## GaAl2SbAs2 (space group I-4m2)
r²SCAN+D3(BJ) results
average volume per atom: 25 Å^3/atom

## C49-titanium disilicide, biaxial ε∥ = +1%, (010) plane
DFT-PBE results
average volume per atom: 15 Å^3/atom
expt.: unstrained TiSi2 (Fddd): volume = 14.14 Å³/atom (diffraction)

## Mg3ZnO4 (space group P4/mmm), -3.6% uniaxial strain along [001]
DFT-PBE results
average volume per atom: 10 Å^3/atom

## orthorhombic Be₃HgS₂Se₂ (space group #25), biaxial ε∥ = +1%, (010) plane
PET-OMAD-S (machine-learned potential) results
average volume per atom: 18 Å^3/atom